Calculated properties

At the DFT (PBE) level, MnCo7 (P4/mmm, #123) (under biaxial strain of +2% in the (110) plane) shows a cell parameter along the c axis of 2.846 Å, a ρ_calc of 8.375 g/cc, an average nearest-neighbor distance of 2.438 Å, a minimum distance from Co to its nearest neighbors of 2.427 Å, a longest Co bond length in the first coordination shell of 2.509 Å and a (110) out-of-plane strain of -1.377 %.
At the DFT (PBE) level, AlCu (P4/mmm, #123) (under biaxial strain of +1% in the (110) plane) shows a (110) out-of-plane strain of -0.557 %.
At the WC level, Cs2MnS2 (Ibam, #72) (under uniaxial strain of -1.5% in the [001] direction) shows a max. atomic spin moment ms of 4.269 μB.
According to PET-OMAD-S (machine-learned potential), cubic CaTiO3 (Pm-3m, #221) (at a pressure of 1.5 GPa) (remark: without LO-TO splitting) has a highest phonon wavenumber at q = 0 (without LO–TO splitting) of 585 1/cm.
According to GLLB-SC, SnGe2SeTe2 (P3m1, #156) (under biaxial strain of -1.5% in the (0001) plane) has a theoretical band gap of 0.52 eV.
According to RPBE, ScNi5 (P6/mmm, #191) (under uniaxial strain of -2.4% in the [0001] direction) has a cell volume per atom of 13.1 A^3/atom. In experiments on unstrained ScNi5 (P6/mmm), the volume is 12.34 Å³/atom (diffraction).
According to DFT (PBE), NiSi2 (Fm-3m, #225) (under biaxial strain of +3% in the (111) plane) has a theoretical band gap of 0.00 eV.
According to GFN1-xTB (tight binding), nevskite (BiSe) (under biaxial strain of -3% in the (0001) plane) has a cell volume per atom of 26.2 A^3/atom. In experiments on unstrained BiSe (Fm-3m), the volume is 26.87 Å³/atom (diffraction).
At the DFT-LDA level, VFe3N (P4/mmm, #123) (-1.5% (110) biaxial strain, out-of-plane dimension fixed) (remark: doubtful) shows a ΔE vs. the undeformed cell of 9.762 meV/atom and an average in-plane stress (σxx + σyy)/2 (tensile > 0) of -10.78 GPa.
According to hybrid DFT (HSE06), ordered InSb0.5As0.5 (P-4m2, #115) (under uniaxial strain of +1.5% in the [001] direction) has a theoretical band gap of 0.00 eV. Measurements on InSb0.5As0.5 (alloy, zinc blende, F-43m) find a band gap of 0.11 eV (film, 5 K, magneto-infrared transmission).
According to MACE-MPA-0 (machine-learned potential), NiCo5Pd2 (P3m1, #156) has a bulk modulus of 188 GPa.
According to r²SCAN+rVV10, Hf2TaTiO8 (Pmm2, #25) (remark: doubtful) has a density of states within about 0.4 eV of the Fermi energy of 0.171 states/eV per atom and a spin polarization around the Fermi energy of 74.23 %.
According to WC, MnCoPd2 (Pmmm, #47) (under uniaxial strain of +0.5% in the [001] direction) has a density of states within about 0.2 eV of the Fermi energy of 0.853 states/eV per atom, a ⟨vF⟩ of 3.013 10⁵ m/s, a spin polarization around the Fermi energy of -62.75 % and a max. atomic spin moment ms of 3.753 μB.
According to DFT (PBE), ordered AlP0.5As0.25Sb0.25 (P-42m, #111) (under uniaxial strain of -3.6% in the [110] direction) (remark: without LO-TO splitting) has a highest phonon wavenumber at q = 0 (without LO–TO splitting) of 401 1/cm.
At the hybrid DFT (HSE06) level, tetragonal perovskite KNbO3 (under uniaxial strain of -0.75% in the [110] direction) shows a theoretical lowest direct bandgap of 3.819 eV.
At the r²SCAN+rVV10 level, Ta2VC3 (P-6, #174) shows a density of states within about 0.2 eV of the Fermi energy of 0.421 states/eV per atom.